Computed values

formula & symmetry & case & measured & functional & remark & result \\
\hline
Ce$_{2}$Pt$_{4}$ZnAl$_{3}$ & P$\bar{4}$m2, tetragonal & constrained to the Ce$_{2}$Pt$_{4}$ZnSn$_{3}$ lattice & - & r²SCAN & - & magnetic moment 0.25 μ_B/atom \\
LuIrAl & P$\bar{6}$2m, hexagonal & - & - & HSE & - & V/N 18.4 Å³/atom \\
BaCaAg$_{2}$As$_{2}$ & P$\bar{3}$m1, trigonal & uniaxially strained by +1.5% along [11$\bar{2}$0], zero transverse strain & - & r²SCAN0 & - & calculated E$_{g}$^dir 1.327 eV \\
Hf$_{3}$TaMn$_{4}$ & P4/mmm, tetragonal & - & - & GGA-PBEsol & doubtful & magnetic moment 0.12 μ_B/atom \\
SrCuO6I & P-31c & -2% biaxial strain in the (0001) plane & - & PET-OMat-S (machine-learned potential) & - & V/N 13.8 Å³/atom \\
GeIn$_{2}$Te$_{4}$ & I$\bar{4}$m2, tetragonal & - & - & LAK & - & density of states within about 0.2 eV of the Fermi energy 0.470 states/eV per atom \\
Cs$_{2}$CuNiCl$_{6}$ & P$\bar{3}$m1, trigonal & - & - & r²SCAN & - & density 3.721 g/cm3; mean nearest-neighbor separation 2.652 Å; a-axis length 7.212 Å; unit-cell parameter c 5.951 Å; mean Cs-site bond distance (CN = 12) 3.671 Å \\
L10 NiFe & P4/mmm, tetragonal & - & - & HISS & doubtful: it includes the strain energy of another functional's geometry & total-energy difference E − E_P42/mmc 34.25 meV per atom \\
Ga3Al2PSb4 & R3m & -3.6% uniaxial strain along [11-20] & - & HSE & - & density of states within about 0.2 eV of the Fermi energy 0.013 states/eV per atom \\
3R-copper indium oxide & - & sheared by +3.38% between the [0001] and [11$\bar{2}$0] axes & - & r²SCAN & - & calculated bandgap 0.67 eV \\
rock-salt HfC & Fm-3m & - & Debye temperature 549 K (NaCl type, calorimetric) & MACE-MPA-0 (machine-learned potential) & - & longitudinal wave speed c$_{L}$ in a polycrystal 6.678 km s⁻¹; transverse acoustic velocity v$_{T}$ in polycrystalline form 4.036 km s⁻¹; elastic-constant Debye temperature T$_{D}$ 571.3 K \\
Cs2Li4MoO6 & P-3m1 & - & - & GGA-PBEsol & - & hole effective mass (harmonic mean over directions) 1.983 mₑ \\
PbHgSSe & P3m1, trigonal & - & - & GGA-PBEsol & - & V/N 31.1 Å³/atom \\
Mn$_{2}$Zn$_{2}$N & P4/mmm, tetragonal & constrained to the Mn$_{2}$Cu$_{2}$N lattice & - & PBEsol+SOC & - & density of states within about 0.2 eV of the Fermi energy 0.584 states/eV per atom; largest atomic spin magnetic moment 3.098 μB; largest single-atom μ$_{orb}$ (magnitude) 0.020 μB \\
La$_{2}$NiO$_{4}$ & I4/mmm, tetragonal & uniaxial strain ∥ [001]: +1.5% & unstrained La2NiO4 (I4/mmm): volume 13.52 Å³/atom (diffraction) & GGA-PBEsol & not the ground state; doubtful & V/N 13.0 Å³/atom \\
InAl$_{4}$Sb$_{4}$As & I$\bar{4}$, tetragonal & - & - & PET-OMAD-S+D3(BJ) (machine-learned potential) & - & V/N 27.7 Å³/atom \\